HSE06@PBE run on zinc-blende AlAs finished: calculated band gap Eg = 2.1 eV [experimental value: band gap 2.16 eV (298 K)]
DFT (PBE) run on rhombohedral InAlSb₂ (No. 160) finished: heat of formation = -0.1 eV per atom
WC run on hexagonal ZnS (No. 186), started as P63mc (form 1) (remark: doubtful: the k-mesh, or the interpolation on it, may be too coarse) finished: heat of formation = -0.8 eV per atom [experimental value: ZnS (phase not stated): formation enthalpy -205.6 kJ/mol (298 K)]
DFT (PBE) run on AgY2Ge2 (P4/mbm) finished: heat of formation = -0.7 eV per atom
DFT (PBE) run on orthorhombic ZrSi₂ (No. 70) finished: average volume per atom = 17 A^3/atom [experimental value: ZrSi2 (Cmcm): volume 16.71 Å³/atom (diffraction)]
mBJ run on tetragonal Cs₂SrGeI₆ (No. 123), at 1.5 GPa finished: calculated band gap Eg = 1.5 eV
DFT (PBEsol) run on cubic MoTeBr (No. 216) finished: calculated band gap Eg = 0.4 eV
PET-MAD-S 1.6 (machine-learned potential) run on t-HfO₂, -3.6% biaxial strain in the (100) plane, other dimensions held finished: strain energy per atom = 41.64 meV per atom, average in-plane stress (σxx + σyy)/2 (tensile > 0) = -18.41 GPa
PET-OMAD-S (machine-learned potential) run on monoclinic Li₂Ba₂Cd₃Sn₃ (No. 8) finished: bulk modulus B0 = 34 GPa
SevenNet-0 (machine-learned potential) run on monoclinic CuCr₂S₄ (No. 12) (remark: not the ground state) finished: average volume per atom = 15 A^3/atom [experimental value: CuCr2S4 (Fd-3m): volume 16.88 Å³/atom (diffraction)]
DFT (PBEsol) run on tetragonal GeSi₅N₈ (No. 82) finished: average volume per atom = 10 A^3/atom
r2SCAN meta-GGA run on cubic Cu (No. 225) finished: bulk modulus B0 = 161 GPa [experimental value: bulk modulus 140 GPa (fcc)]